Computed values

La2NiP2Se [P-6m2] was studied in LDA, where its net magnetic moment μ equals 0.33 μ_B/atom.
Within PBE+U, RbK2FeO3 [C2/m] is found to have a net magnetic moment μ of 0.00 μ_B/atom.
Ti3NbSe8 [Pm-3m] (pressurized to 4.5 GPa) was studied in GGA-PBE, where its net magnetic moment μ equals 0.09 μ_B/atom.
Within r²SCAN, Sb2TiAlO6 [Pmm2] is found to have a net magnetic moment μ of 0.08 μ_B/atom.
Within GGA-PBEsol, CoAuCu [P3m1] (at 10 GPa) is found to have a net magnetic moment μ of 0.00 μ_B/atom.
FeVO4-II (shear strain of +0.75% between the [001] and [010] directions) was studied in GGA-PBE (remark: not the ground state), where its net magnetic moment μ equals 0.83 μ_B/atom.
Within revPBE, YNiO3 [R-3c] (on the lattice of LaNiO3) is found to have a net magnetic moment μ of 0.18 μ_B/atom.
SrYCoO4 [Cmmm] (Amm2 order with 67% unlike pairs) was studied in vdW-DF-cx, where its net magnetic moment μ equals 0.01 μ_B/atom.
La4TlNiO8 [Cmmm] was studied in r²SCAN, where its net magnetic moment μ equals 0.09 μ_B/atom.
double perovskite Ba2FeMoO6 [Fm-3m] was studied in GGA-PBE, where its net magnetic moment μ equals 0.40 μ_B/atom. When Ba2FeMoO6 (Fm-3m) is measured, the net moment is 0.39 μB/atom (give or take 0.1, with Fe on 1.5% of the Mo sites, at 5 K, by SQUID magnetometry, on a polycrystal).
FeCoPt [C2/m] was studied in rSCAN, where its net magnetic moment μ equals 1.70 μ_B/atom.
orthorhombic perovskite LaCrO3 (ferromagnetic (110) sheets with alternating magnetization) was studied in HSE06, where its net magnetic moment μ equals 0.00 μ_B/atom.
Co3Cu3Ni2 [Pmm2] (on the lattice of Co3Pd3Ni2) was studied in LDA, where its net magnetic moment μ equals 0.73 μ_B/atom.
HfTi2VO8 [P2] ((010) biaxial strain, ε = +0.8%) was studied in GGA-PBEsol, where its net magnetic moment μ equals 0.08 μ_B/atom.
LiFeF3 [Cmc2_1] was studied in r²SCAN, where its net magnetic moment μ equals 0.00 μ_B/atom.
FePt2Au [P4/mmm] (fixed FePt2Ni cell) was studied in WC, where its net magnetic moment μ equals 0.93 μ_B/atom.